In the lab, AgCs2F4 (I4/mmm) shows a volume of 21.27 Å³/atom (diffraction). We ran r2SCAN on AgCs₂F₄ [Cmce, #64] and found that its average volume per atom is 21.3 A^3/atom.

We ran r2SCAN on BaCuErS₃ [Cmcm, #63] and found that its average volume per atom is 22.8 A^3/atom.

In experiments on Nb2O6Sr (P21/c), the volume is 13.18 Å³/atom (diffraction). We ran r2SCAN on Nb₂O₆Sr [C2/m, #12] and found that its average volume per atom is 14.7 A^3/atom.

We ran r2SCAN on SmCrS3 [Pnma] and found that its average volume per atom is 18.7 A^3/atom.

Experiment gives Sb6O7(SO4)2 (Ccc2) a volume of 14.51 Å³/atom (296 K, diffraction). When Sb6O7(SO4)2 [Ccc2] is calculated with r2SCAN, the average volume per atom is 14.8 A^3/atom.

When Fe₁₅O₁₆ [P1, #1] is calculated with r²SCAN+U, the average volume per atom is 10.7 A^3/atom.

When Ba₂CdO₆U [Fm3̄m, #225] is calculated with r2SCAN, the average volume per atom is 16.2 A^3/atom.

Experiment gives CoCu2O3 (Pmmn) a volume of 9.98 Å³/atom (diffraction). When CoCu₂O₃ [Pmmn, #59] is calculated with r²SCAN+U, the average volume per atom is 10.1 A^3/atom.